DFT results

LaCuOS (space group P4/nmm) by PBE0 => theoretical lowest direct bandgap 3.581 eV; vs measured: band gap 3.1 eV (ZrCuSiAs type, direct)
ordered MoSe1.5Te0.5 (space group P3m1, no. 156), ε_biax = -1.5% in the (0001) plane by DFT (LDA) => theoretical lowest direct bandgap 1.204 eV; vs measured: MoSe1.5Te0.5 (alloy, P63/mmc): optical gap 1.42 eV (1 layer, photoluminescence peak)